crystal	symmetry	system	lab value	method	result
Hf2PtSe4Te2	Cm	-	-	HISS	calculated lowest direct band-gap energy E$_{dir}$ 1.097 eV
SbSeCl	R$\bar{3}$m, #166	two-dimensional crystal, 2 ML	-	HSE06+D3	calculated lowest direct band-gap energy E$_{dir}$ 2.175 eV; orientationally averaged effective hole mass (harmonic average) 0.936 m0
BeZnS2	Pna21	-	-	DFT (PBEsol)	calculated lowest direct band-gap energy E$_{dir}$ 3.489 eV
Rb$_{2}$TeCl$_{2}$Br$_{4}$(101) surface	I4/m, #87	12.2 Å thick layer	-	hybrid DFT (HSE06)	calculated lowest direct band-gap energy E$_{dir}$ 3.164 eV
ZrMgN$_{2}$	I4$_{1}$/amd, #141	-	-	DFT (r2SCAN)	calculated lowest direct band-gap energy E$_{dir}$ 1.010 eV
RhSbO$_{4}$(110) surface	I4$_{1}$md, #109	11.6 Å thick layer	-	hybrid DFT (HSE06)	calculated lowest direct band-gap energy E$_{dir}$ 2.282 eV
Na$_{2}$FrAsS$_{4}$(100) surface	I$\bar{4}$2m, #121	7.2 Å thick layer	-	hybrid DFT (HSE06)	calculated lowest direct band-gap energy E$_{dir}$ 3.413 eV
SnPb$_{2}$MgSe$_{4}$(010) surface	C2/m, #12	4.2 Å thick layer	-	HSE12	calculated lowest direct band-gap energy E$_{dir}$ 2.765 eV
BiNaK$_{2}$(10$\bar{1}$0) surface	P6$_{3}$/mmc, #194	9.8 Å thick layer	-	hybrid DFT (HSE06)	calculated lowest direct band-gap energy E$_{dir}$ 0.270 eV
AgP$_{2}$BiSe$_{6}$	R$\bar{3}$, #148	two-dimensional crystal, 2 ML	bulk AgP2BiSe6 (R-3): smallest direct gap = 1.67 eV (20 K, micro-thermoreflectance)	rev-vdW-DF2	calculated lowest direct band-gap energy E$_{dir}$ 1.342 eV
CrSr$_{2}$N$_{3}$	P$\bar{1}$, #2	-	-	HISS	calculated lowest direct band-gap energy E$_{dir}$ 2.578 eV
In$_{2}$Ba$_{3}$O$_{4}$S$_{2}$(101) surface	I4/mmm, #139	8.4 Å thick layer	-	HISS	calculated lowest direct band-gap energy E$_{dir}$ 2.099 eV
SrGeV$_{2}$O$_{8}$	C2/m, #12	-	-	OFR2	calculated lowest direct band-gap energy E$_{dir}$ 3.530 eV
GaInSe$_{3}$	P2$_{1}$/m, #11	two-dimensional crystal, number of layers: 1	-	DFT (LDA)	calculated lowest direct band-gap energy E$_{dir}$ 0.990 eV
Sn$_{2}$Pb$_{2}$SeTe$_{3}$(10$\bar{1}$0) surface	R$\bar{3}$m, #166	5.1 Å thick layer	-	DFT (PBEsol)	calculated lowest direct band-gap energy E$_{dir}$ 0.675 eV
TiCs$_{2}$F$_{4}$Cl$_{2}$(010) surface	C2/m, #12	13.7 Å thick layer	-	HISS+SOC	calculated lowest direct band-gap energy E$_{dir}$ 5.502 eV
TlThTe$_{2}$Br(010) surface	P2$_{1}$/m, #11	8.9 Å thick layer	-	N12-SX	calculated lowest direct band-gap energy E$_{dir}$ 2.428 eV
TlMgCsTe$_{2}$	C2/m, #12	-	-	hybrid DFT (HSE06)	calculated lowest direct band-gap energy E$_{dir}$ 2.381 eV
SrGaAlSe4	P4/nbm	(101) surface, 4.8 Å film	-	r²SCAN+rVV10	calculated lowest direct band-gap energy E$_{dir}$ 2.962 eV
Ba2SnTe3	C2/c	(001) surface, 4.5 Å film	-	DFT (r2SCAN)	calculated lowest direct band-gap energy E$_{dir}$ 1.053 eV
ScLiI$_{4}$	C2/m, #12	two-dimensional crystal, number of layers: 1	-	rVV10	calculated lowest direct band-gap energy E$_{dir}$ 1.483 eV
Cs2ThI6	P-3m1	-	-	HISS+SOC	calculated lowest direct band-gap energy E$_{dir}$ 4.150 eV
ZrRb$_{2}$Br$_{6}$	-	(111) slab, ~12 Å thick, indexed on the ordered crystal's axes, outermost Rb replaced by Cs	-	HISS	calculated lowest direct band-gap energy E$_{dir}$ 4.487 eV
NaO$_{2}$Br(010) surface	P2$_{1}$/c, #14	5.7 Å thick layer	-	hybrid DFT (HSE06)	calculated lowest direct band-gap energy E$_{dir}$ 3.719 eV